First-principles data

We ran DFT-PBEsol on Ca2 Sb1 (I4/mmm) and found that its bulk modulus is 37 GPa.
When L10 PdPt is calculated with SevenNet-0 (machine-learned potential), the volume is 15.6 Å³/atom.
When I1 La1 O1 (P4/nmm) is calculated with HSE06@PBE, the computed band gap is 5.05 eV. Experiment gives I1 La1 O1 (P4/nmm) an optical gap of 4.82 eV (powder, diffuse reflectance edge).
We ran DFT-r2SCAN on an isolated sheet of Bi1 Ge1 Sb1 Se4 (remark: doubtful) and found that its ionization energy is 5.85 eV.